Simulation summary

Formula  Space group  lab value  Theory  Calculated band gap E_g [eV]
monoclinic Sn₂TiW  #12  -  DFT (r2SCAN)  0.00
monoclinic O₆TeTl₂  #13  -  hybrid DFT (HSE06)  1.14
tetragonal Cu₂FeMg  #119  -  DFT (r2SCAN)  0.00
monoclinic CaMgMo₂N₄  #11  -  hybrid DFT (HSE06)  0.00
hexagonal Be₄MoTi  #194  -  DFT (r2SCAN)  0.00
tetragonal MgTe  #136  MgTe (phase not stated): band gap = 3.5 eV (approximate)  an optimally tuned hybrid with spin-orbit coupling  4.03
trigonal Ni₄PSe₄Y  #143  -  r²SCAN+rVV10  0.00
tetragonal MnO₄Ru  #109  -  DFT (r2SCAN)  0.00
monoclinic F₄O₃TaV  #6  -  hybrid DFT (HSE06)  3.38
AlO(OH)  Pmn21  -  hybrid DFT (HSE06)  7.95
cubic Fe₄GeTi₃  #229  -  DFT-PBEsol  0.00
monoclinic CuP₂  #14  band gap = 1.51 eV (optical absorption edge at room temperature)  hybrid DFT (HSE06)  1.50